PBE+U gives PrVO4 (space group I41/amd) a length of lattice vector a of 7.484 Å and a c of 6.537 Å. As measured, PrVO4 (I41/amd) has a = 7.367, c = 6.468 Å (zircon). LDA predicts that SiO2 (space group I41/amd) has a calculated min. direct gap of 6.775 eV. As measured, SiO2 (P42/mnm) has an optical gap of 8.75 eV (single crystal, 290 K, optical absorption threshold). BLYP gives Nb3O8V (space group No. 21) a total magnetic moment per atom of 0.1 μB per atom. r2SCAN gives spinel LiO4Ti2 (space group No. 227) an electronic DOS in a window of about ±0.4 eV centered on the Fermi energy of 0.338 states/eV per atom.